Simulation summary

Experiment gives Ba(NO2)2·H2O (P65) a volume of 12.93 Å³/atom (diffraction). Calculations on Ba(NO2)2·H2O (space group P65) with r2SCAN yield an atomic volume of 12.8 A^3/atom.
With r2SCAN+U shifted to the HSE06 gap, we obtain for LiBaCeO3 (space group Cmcm) a refractive index n along [100] at λ = 589 nm of 2.02, a refractive index along the b axis at 589 nm of 1.96 and a refractive index for 589 nm light polarised parallel to the c-axis of 1.96.